DFT results

With PBEsol, we obtain for Co2Sn3 [P-4c2, tetragonal] ((001) in-plane biaxial strain of -2%) (remark: doubtful) a net magnetic moment of 0.12 μB/atom. With AM05+SOC, we obtain for UAsTe [P4/nmm] (+3% biaxial strain in the (001) plane) a net magnetic moment of 0.56 μB/atom. Experimentally, unstrained UAsTe (I4/mmm) has a saturation moment per atom of 0.43 μB (magnetization). With LDA, we obtain for MgMnTeO6 [P312] (at 2 GPa) (remark: not the ground state) a net magnetic moment of 0.33 μB/atom. Calculations on IrCo2PdGa4 [C2/m] (C2/m order) with r²SCAN yield a net magnetic moment of 0.29 μB/atom. With PBEsol, we obtain for ScFe5 [P6/mmm, hexagonal] (+3% [1-100]/[11-20] shear strain) a net magnetic moment of 1.42 μB/atom. Calculations on Cr3Pt13 [Amm2, orthorhombic] (in the Cr3Ir13 lattice) with HSE06 yield a net magnetic moment of 0.57 μB/atom. Calculations on NaAu3MnTe4 [P-43m, cubic] (in the NaAu3TiTe4 lattice) with HSE06 yield a net magnetic moment of 0.35 μB/atom. With r2SCAN+D3(BJ), we obtain for VWS3Se [P3m1, trigonal] a net magnetic moment of 0.16 μB/atom. With mBEEF, we obtain for Fe5Ir4 [I4/mmm, tetragonal] (remark: not the ground state) a net magnetic moment of 1.51 μB/atom. With PBEsol, we obtain for Fe3Cu4 [R3, rhombohedral] ((10-10) in-plane biaxial strain of +1.5%) a net magnetic moment of 1.02 μB/atom. Calculations on Ta2MnPd9 [I4/mmm, tetragonal] (+2.4% axial strain along [100] at fixed cross-section) with r2SCAN+rVV10 (remark: not the ground state) yield a net magnetic moment of 0.42 μB/atom. With PBEsol, we obtain for Mg7CuO8 [P4/mmm, tetragonal] a net magnetic moment of 0.03 μB/atom.